{"compound": "MgO", "space_group": "Pm-3m", "method": "HSE06", "theoretical direct gap Eg,dir [eV]": 5.264, "experimental value": "MgO (Fm-3m): band gap = 7.8 eV (direct)"}
{"compound": "MgS2", "space_group": "Pnnm, #58", "method": "HSE06", "theoretical direct gap Eg,dir [eV]": 3.114}
{"compound": "BeHg3Te4", "space_group": "I-42m, #121", "method": "HSE12", "theoretical direct gap Eg,dir [eV]": 1.036}
{"compound": "Ca2O7V2", "space_group": "P-1, #2", "system": "+3% [010] uniaxial strain, lateral dimensions fixed", "method": "r2SCAN", "theoretical direct gap Eg,dir [eV]": 3.209, "experimental value": "unstrained Ca2O7V2 (P-1): band gap = 2.67 eV (powder, UV-visible absorption edge)"}
{"compound": "CaIn2O4", "space_group": "Cmcm, #63", "system": "under biaxial strain of +1% in the (100) plane", "method": "PBEsol", "theoretical direct gap Eg,dir [eV]": 1.704, "experimental value": "unstrained CaIn2O4 (orthorhombic, Pnma): band gap = 3.88 eV (powder, diffuse reflectance)"}
{"compound": "ordered Ba0.5Sr0.5ScTe3", "space_group": "Cm, #8", "method": "WC", "theoretical direct gap Eg,dir [eV]": 1.284}
{"compound": "AlCdSbSe", "space_group": "R3m, #160", "system": "ε_biax = -3% in the (0001) plane, all other strains zero", "method": "CAM-B3LYP", "theoretical direct gap Eg,dir [eV]": 3.771, "energy relative to the unstrained structure [meV per atom]": 22.83, "mean in-plane stress σ∥ (positive = tensile) [GPa]": -4.481}
{"compound": "ordered In0.5Al0.5As0.25P0.75", "space_group": "P-4m2, #115", "method": "HSE06", "theoretical direct gap Eg,dir [eV]": 2.220}
{"compound": "4H-SnS2", "space_group": "P63mc", "system": "at 1.5 GPa", "method": "r2SCAN0", "theoretical direct gap Eg,dir [eV]": 3.230, "experimental value": "SnS2 (CdI2 type (C6), P-3m1) at ambient pressure: smallest direct gap = 2.88 eV (direct transition, optical absorption)"}
{"compound": "BaS3", "space_group": "Aea2, #41", "system": "ε_[010] = +1.2%, uniaxial", "method": "HSE06", "theoretical direct gap Eg,dir [eV]": 2.195, "experimental value": "BaS3 (P-421m): optical gap = 2.6 eV (give or take 0.1, at room temperature, from a Tauc plot of transmittance, on a polycrystalline film)"}
{"compound": "C3Lu2N6", "space_group": "R32, #155", "system": "under biaxial strain of +0.75% in the (10-10) plane", "method": "HSE06", "theoretical direct gap Eg,dir [eV]": 4.990}
{"compound": "TiGe3C4", "space_group": "P3m1", "system": "on the lattice of TiSi3C4", "method": "HSE06", "theoretical direct gap Eg,dir [eV]": 2.357}
{"compound": "CH4", "space_group": "C2/c, #15", "method": "HSE06+D3", "theoretical direct gap Eg,dir [eV]": 9.365}
{"compound": "orthorhombic SeSn", "space_group": "Pnma, #62", "system": "[010]–[100] shear strain: +2.25%", "method": "HSE06", "remark": "doubtful: the cell may not be fully relaxed", "theoretical direct gap Eg,dir [eV]": 1.334, "experimental value": "unstrained SeSn (orthorhombic (GeS-type, Pnma)): smallest direct gap = 1.07 eV (single crystal, 20 K, photoreflectance)"}
{"compound": "ordered Cd0.375Zn0.625O", "space_group": "P3m1, #156", "system": "with the lattice vectors of Mg3Zn5O8", "method": "r2SCAN", "remark": "doubtful: the gap is so narrow that the bands may be crossed or inverted", "theoretical direct gap Eg,dir [eV]": 0.079}
{"compound": "MgBeZn2Te4", "space_group": "R3m", "method": "HSE06", "theoretical direct gap Eg,dir [eV]": 2.583}
{"compound": "Ba2CaO6W", "space_group": "C2/m, #12", "system": "+2% [001] uniaxial strain, lateral dimensions fixed", "method": "DD-r2SCANH", "theoretical direct gap Eg,dir [eV]": 5.274, "experimental value": "unstrained Ba2CaO6W (I4/m): optical gap = 3.6 eV (at room temperature, from the onset of optical absorption)"}
{"compound": "KRbMg3GeP4", "space_group": "P2", "method": "RS-DDH", "theoretical direct gap Eg,dir [eV]": 2.280}
{"compound": "cubic F6MgZr", "method": "evGW@r2SCAN", "theoretical direct gap Eg,dir [eV]": 12.72}
{"compound": "MoN2Zn", "space_group": "P6_3/mmc, #194", "system": "under biaxial strain of +0.75% in the (10-10) plane", "method": "HSE06", "theoretical direct gap Eg,dir [eV]": 2.305, "energy relative to the unstrained structure [meV per atom]": 1.879, "mean in-plane stress σ∥ (positive = tensile) [GPa]": 4.126}
{"compound": "Sb2Se2Te", "space_group": "R3m", "system": "-0.5% uniaxial strain along [0001]", "method": "r2SCAN0", "remark": "doubtful: the step to a band edge, which was taken from another method's bands, may not hold here", "theoretical direct gap Eg,dir [eV]": 0.781}
{"compound": "Al2S3", "space_group": "C2/m, #12", "system": "with the lattice vectors of Ga2S3", "method": "r2SCAN50", "theoretical direct gap Eg,dir [eV]": 5.890, "experimental value": "unstrained Al2S3 (α, P61): band gap = 4.1 eV (300 K)"}
{"compound": "BiLaO6Zr", "space_group": "P312, #149", "method": "HSE06", "theoretical direct gap Eg,dir [eV]": 3.592}
{"compound": "Cd3S4Se2Zn3", "space_group": "P3m1, #156", "method": "N12-SX", "theoretical direct gap Eg,dir [eV]": 2.321}